Computed values

We ran WC on AuCuRb2C4 (Pmmm, #47) and found that its hole eff. mass (directional harmonic avg.) is 0.950 m0, its Γ-point frequency of the computational cell's topmost phonon branch is 2006 cm^-1 and its ΔE_mix vs. P42/mmc RbCuC2 and P42/mmc RbAuC2 is -0.213 meV per atom.

We ran PET-OMAD-S (machine-learned potential) on Zr2CoNi (P21/m) and found that its volume per atom is 15.9 Å³/atom.

When Ge6SSe4Te (P3m1, #156) is calculated with DFT (PBEsol), the E_form is -0.22 eV atom⁻¹.

We ran PET-MAD-S 1.6 (machine-learned potential) on Ga3AlN2AsSb (Pmm2, #25) and found that its Θ_D (elastic) is 339.4 K.

When PbRhMnTi (F-43m, #216) is calculated with optB88-vdW, the volume per atom is 15.6 Å³/atom.

When ZnCdMg4O6 (P-3m1, #164) (-2.4% [0001] uniaxial strain, lateral dimensions fixed) is calculated with hybrid DFT (HSE06), the computed lowest direct bandgap is 4.095 eV.

When Ni2CaLa2 (Cmmm, #65) is calculated with DFT (PBEsol), the bulk resistivity at room temperature is 43.3 micro-ohm cm.

When half-Heusler IrNbGe (F-43m, #216) is calculated with DFT (PBEsol), the volume per atom is 17.6 Å³/atom. Experiment gives IrNbGe (Pnma) a volume of 15.52 Å³/atom (diffraction).